| compound | space group | case | method | remark | result | lab value |
|---|---|---|---|---|---|---|
| tungsten(IV) sulfide (WS₂) | - | ultrathin sheet | HSEsol | - | calculated widest gap in the density of states around EF 2.567 eV; calculated electronic gap between occupied and empty levels 2.567 eV | - |
| ZrGeSb | P4/nmm | (100) surface, 3.8 Å film | GGA-PBE | doubtful: it includes the strain energy of another functional's geometry | γ_surf 1.18 J m⁻² | - |
| ordered Hf₀.₅Ti₀.₅O₂ | Cm | nitrogen-on-oxygen substitution (next to 1 Hf and 2 Ti), 4.17% N | GGA-PBE | - | total spin moment per cell 1 Bohr magnetons; largest local spin magnetic moment μ_spin 0.597 Bohr magnetons | - |
| ordered Mg₀.₂₅Zn₀.₇₅O | P3m1 | nitrogen-on-oxygen substitution (site 1 of 4), 1 in 16 | DFT-LDA | doubtful: the moment doesn't fit the electron count, so bands are partly filled on this k-mesh | calculated widest gap in the density of states around EF 0.655 eV; calculated electronic gap between occupied and empty levels 0.000 eV | Mg0.25Zn0.75O (alloy, wurtzite, P63mc): band gap = 3.8 eV (film, 300 K, optical absorption) |
| tantalum tetratelluride (TaTe₄) | - | film with its surfaces parallel to the (110) planes, about 9 Å thick | HSE06 hybrid DFT | doubtful | vacuum work function 4.04 eV | - |
| Hf4Nb2C3N3 | Pm | - | GGA-PBEsol | - | volume per atom 11.4 Å³ per atom | - |
| GeSi₂ | C2/m | neutral germanium vacancy, 36-atom cell, Si-rich | optB86b-vdW | doubtful: it includes the strain energy of another functional's geometry | formation energy 3.25 eV | - |
| Hf-W compound HfW | Pm3̄m | (110) surface, 11.6 Å film | DFT-LDA | - | D(E) averaged from about 0.2 eV below to about 0.2 eV above EF 1.352 states/eV per atom | - |